First-principles data

Compound, Method, Remark, Maximum zone-center phonon frequency (no LO-TO splitting) [cm⁻¹], measured
low quartz (silica), GGA-PBEsol, without LO-TO splitting, 1140, "highest zone-centre phonon 1157 cm⁻¹ (1.5 K, infrared reflectivity fit)"